DFT-PBE run on mercury iodide HgI₂, freestanding sheet finished: mean distance to the closest neighbouring atom = 3.073 Å, separation of the outermost nuclei along the surface normal = 3.483 Å, unit-cell edge length a = 4.386 Å, mean bond length between the Hg site and its 6 nearest neighbours = 3.073 Å
rev-vdW-DF2 run on orthorhombic ordered TlCl₀.₅I₀.₅ (Amm2), (001) plane strained biaxially by -0.8% finished: longest I bond length in the first coordination shell = 3.730 Å, strain perpendicular to the (001) plane = 0.315 %
DFT-PBE run on cubic SrMg₂ intermetallic (Fd3̄m) finished: mean atomic volume = 31.4 A^3/atom; vs measured: SrMg2 (P63/mmc): volume 31.40 Å³/atom (diffraction)
PBE+D3 run on orthorhombic silver gallium telluride AgGaTe₂ (Ama2) finished: N(E) within ~0.4 eV of EF = 0.182 states/eV per atom
vdW-DF-C09 run on LiNbO3-type LiO₃Ta finished: calculated band gap = 3.70 eV; vs measured: band gap 4.7 eV
DFT (LDA) run on rhombohedral cadmium zinc tin oxide CdZnSn₂O₆ (R3) finished: unit-cell edge length a = 5.371 Å, cell length c = 14.21 Å, mass density = 7.173 g/cm^3, mean distance to the closest neighbouring atom = 2.046 Å, d_min(O–first shell) = 2.029 Å, longest O bond length in the first coordination shell = 2.253 Å
PBE+D3(BJ) run on hexagonal AlAs₂B (P6̄m2) finished: mean atomic volume = 21.0 A^3/atom
DFT-PBE run on orthorhombic iron cobalt boride Fe₃CoB₂ (Fmm2) finished: net spin moment = 1.10 μB/atom